When Pb5SSeTe3 [No. 107] is calculated with DFT-PBE, the cell parameter a is 4.535 Å, the c-axis length is 31.95 Å, the theoretical density is 7.733 g/cm3, the mean nearest-neighbour (NN) spacing is 3.076 Å, the shortest center-to-vertex distance in the Se coordination polyhedron is 2.960 Å and the maximum first-shell Se–neighbour separation r_max is 3.278 Å.

When AlB3N3P [Cm] (+3% biaxial strain in the (001) plane) is calculated with DFT-PBEsol, the cell parameter a is 12.58 Å, the lattice parameter b is 2.871 Å, the c-axis length is 4.851 Å, the theoretical density is 2.657 g/cm3, the mean nearest-neighbour (NN) spacing is 1.585 Å and the shortest center-to-vertex distance in the N coordination polyhedron is 1.396 Å.

We ran DFT-PBEsol on GeSi3O8 [P3m1] and found that its cell parameter a is 5.340 Å, its c-axis length is 8.743 Å, its theoretical density is 2.191 g/cm3 and its mean nearest-neighbour (NN) spacing is 1.617 Å.

We ran DFT (r2SCAN) on AlWMo2 [P2/m] (+0.8% biaxial strain in the (100) plane) and found that its cell parameter a is 2.699 Å, its lattice parameter b is 4.433 Å, its c-axis length is 5.356 Å, its theoretical density is 10.66 g/cm3, its mean nearest-neighbour (NN) spacing is 2.667 Å and its shortest center-to-vertex distance in the W coordination polyhedron is 2.699 Å.

We ran DFT-PBE on In3GaO6 (indium gallium oxide) [No. 146] (biaxially strained by +2% in the (0001) plane) and found that its cell parameter a is 5.564 Å, its c-axis length is 14.19 Å, its theoretical density is 6.679 g/cm3, its mean nearest-neighbour (NN) spacing is 2.098 Å, its shortest center-to-vertex distance in the In coordination polyhedron is 2.154 Å and its maximum first-shell In–neighbour separation r_max is 2.330 Å.

When LuNi2B2C [I4/mmm] (at 2 GPa) is calculated with DFT-PBE, the cell parameter a is 3.459 Å, the c-axis length is 10.52 Å, the theoretical density is 8.601 g/cm3, the mean nearest-neighbour (NN) spacing is 1.843 Å, the shortest center-to-vertex distance in the C coordination polyhedron is 1.489 Å and the maximum first-shell C–neighbour separation r_max is 1.489 Å. When LuNi2B2C (I4/mmm) at ambient pressure is measured, a = 3.464, c = 10.631 Å (diffraction).

We ran DFT-PBEsol on InAlPAs [Pmm2] and found that its cell parameter a is 4.067 Å, its lattice parameter b is 4.094 Å, its c-axis length is 5.772 Å, its theoretical density is 4.280 g/cm3, its mean nearest-neighbour (NN) spacing is 2.451 Å and its shortest center-to-vertex distance in the As coordination polyhedron is 2.460 Å.

We ran DFT (r2SCAN) on NbTaCN [No. 174] and found that its cell parameter a is 5.271 Å, its c-axis length is 5.900 Å, its theoretical density is 10.52 g/cm3 and its mean nearest-neighbour (NN) spacing is 2.108 Å.

When brookite TiO2 [No. 61] (under uniaxial strain of +3% in the [010] direction) is calculated with DFT-PBE, the cell parameter a is 5.117 Å, the lattice parameter b is 9.542 Å, the c-axis length is 5.454 Å, the theoretical density is 3.984 g/cm3, the mean nearest-neighbour (NN) spacing is 1.893 Å and the shortest center-to-vertex distance in the O coordination polyhedron is 1.873 Å. When TiO2 (oP24, Pbca) is measured, a = 9.19 Å (on the paper's own axes). When unstrained TiO2 (brookite, Pbca) is measured, the density is 4.17 g/cm³ (given as relative density).

We ran DFT-PBE on Li6CdCl8 (lithium cadmium chloride) [No. 225] and found that its cell parameter a is 10.46 Å, its theoretical density is 2.541 g/cm3 and its mean nearest-neighbour (NN) spacing is 2.616 Å.

When the Mg-Gd-Pt compound MgGd2Pt9 [No. 160] is calculated with PBE+U, the cell parameter a is 5.376 Å and the c-axis length is 26.53 Å.

We ran DFT-PBEsol on Sn3GeTe4 [No. 160] and found that its cell parameter a is 8.760 Å, its c-axis length is 10.83 Å, its theoretical density is 6.503 g/cm3, its mean nearest-neighbour (NN) spacing is 2.959 Å, its shortest center-to-vertex distance in the Te coordination polyhedron is 2.864 Å and its maximum first-shell Te–neighbour separation r_max is 3.365 Å.

When NiPtGeSi [No. 11] is calculated with DFT-PBE, the cell parameter a is 5.375 Å, the lattice parameter b is 3.575 Å, the c-axis length is 6.093 Å, the theoretical density is 10.05 g/cm3, the mean nearest-neighbour (NN) spacing is 2.387 Å and the β (conventional cell) is 90.03 degrees.

When Sc2InN3 (scandium indium nitride) [No. 164] (at 3 GPa) is calculated with DFT-PBE, the cell parameter a is 3.238 Å, the c-axis length is 7.827 Å, the theoretical density is 5.764 g/cm3 and the mean nearest-neighbour (NN) spacing is 2.262 Å.

When PbSiP2 [No. 160] (at 4 GPa) is calculated with rVV10, the cell parameter a is 3.699 Å, the c-axis length is 24.43 Å, the theoretical density is 5.115 g/cm3, the mean nearest-neighbour (NN) spacing is 2.345 Å, the shortest center-to-vertex distance in the Si coordination polyhedron is 2.198 Å and the maximum first-shell Si–neighbour separation r_max is 2.334 Å.

We ran PBE+D3(BJ) on beta-GaSe [No. 194] (biaxially strained by +1.6% in the (0001) plane) and found that its cell parameter a is 3.827 Å, its c-axis length is 15.77 Å, its theoretical density is 4.936 g/cm3, its mean nearest-neighbour (NN) spacing is 2.469 Å, its shortest center-to-vertex distance in the Ga coordination polyhedron is 2.446 Å and its maximum first-shell Ga–neighbour separation r_max is 2.492 Å. Experiment gives unstrained GaSe (hexagonal, P63/mmc) a = 3.755, c = 15.94 Å and a density of 5.03 g/cm³.